GW (G0W0 from PBE) gives zinc-blende BP [F-43m] (-3% uniaxial strain along [111]) a computed band gap of 1.58 eV. In the lab, unstrained BP (adamantine, F-43m) shows a band gap of 2.0 eV (300 K). DFT-HSE06 predicts that B1 SeZn has a computed band gap of 0.00 eV. In experiments on SeZn (zincblende, F-43m), the band gap is 2.67 eV. DFT-PBEsol gives marcasite-type RuAs2 [Pnnm] (-2.25% biaxial strain in the (100) plane, other dimensions held) a computed band gap of 0.33 eV. As measured, unstrained RuAs2 (Pnnm) has a band gap of 0.69 eV (powder, temperature-dependent resistivity). r2SCAN+D3(BJ) predicts that zinc-blende SZn has a computed band gap of 2.78 eV. As measured, it has a band gap of 3.54 eV (zincblende, 300 K, direct). PBE0 gives KScO2 [R-3m] a computed band gap of 6.14 eV. DFT-PBEsol predicts that MgZnO2 [R-3m] (+4.5% biaxial strain in the (0001) plane) has a computed band gap of 2.15 eV. In experiments on Mg0.5Zn0.5O (alloy), the band gap is 4.5 eV (film). DFT-r2SCAN gives CY2 [R-3m] (+3% uniaxial strain along [0001], other dimensions held) a computed band gap of 0.00 eV. Experiment gives unstrained CY2 (R-3m) a band gap of 0 eV (metallic, no gap). PBE0 predicts that zinc-blende GaSb [F-43m] has a computed band gap of 1.50 eV. Experimentally, it has a band gap of 0.7 eV (zincblende, 300 K).